First-principles data

Task: estimate the r2SCAN meta-GGA result for tetragonal Sr3In in P4/mmm, #123.
Answer: computed band gap 0.00 eV

Task: estimate the r2SCAN meta-GGA result for orthorhombic Zr2Ti3VO2 in Imm2, #44.
Answer: computed band gap 0.00 eV

Task: estimate the r2SCAN meta-GGA result for tetragonal NaSbW2O8 in I-4, #82.
Answer: computed band gap 2.50 eV

Q: What does r2SCAN-L give for tetragonal Mo2IrSi3 in P4/mmm, #123?
A: The computed band gap is 0.00 eV.

Task: estimate the DFT (PBEsol) result for monoclinic RbCN in Cc, #9 (remark: doubtful).
Answer: computed band gap 5.26 eV

Task: estimate the r2SCAN meta-GGA result for hexagonal V2Pt3Ir3 in P-6m2, #187.
Answer: computed band gap 0.00 eV

Q: What does WC give for trigonal B3N2As in P3m1, #156 (at 8 GPa)?
A: The computed band gap is 0.00 eV.

Q: What does SOGGA give for hexagonal La2PtCuGe2 in P-6m2, #187?
A: The computed band gap is 0.00 eV.

Q: What does DFT (PBEsol) give for orthorhombic ordered Al0.8Ga0.2As in Imm2, #44?
A: The computed band gap is 1.34 eV.

Task: estimate the HSE06 hybrid DFT result for trigonal Pt3Au2 in P-3m1, #164 (+3% biaxial strain in the (11-20) plane, other dimensions held).
Answer: computed band gap 0.00 eV

Task: estimate the HSE06 hybrid DFT result for cubic ZrMoZn4 in F-43m, #216 (+1% biaxial strain in the (111) plane, other dimensions held).
Answer: computed band gap 0.00 eV

Q: What does HISS+SOC give for rhombohedral ScAgS2 in R-3m, #166?
A: The computed band gap is 2.89 eV.

Task: estimate the PBEsol+SOC result for cubic Mn3Pt in Pm-3m, #221 (+3% biaxial strain in the (110) plane, other dimensions held) (remark: doubtful).
Answer: computed band gap 0.00 eV
When unstrained Mn3Pt (cubic L1_2, Pm-3m) is measured, the band gap is 0 eV (metallic, no gap).

Q: What does AM05 give for tetragonal V2Co3Al in P4/mmm, #123?
A: The computed band gap is 0.00 eV.

Task: estimate the HISS+SOC result for tetragonal ordered Mg0.2Hg0.8Se0.8Te0.2 in I-4m2, #119 (+3.6% biaxial strain in the (001) plane).
Answer: computed band gap 0.44 eV

Task: estimate the r2SCAN+rVV10 result for Sr3CaBr8 in I4/mmm (+3% uniaxial strain along [001], other dimensions held).
Answer: computed band gap 4.49 eV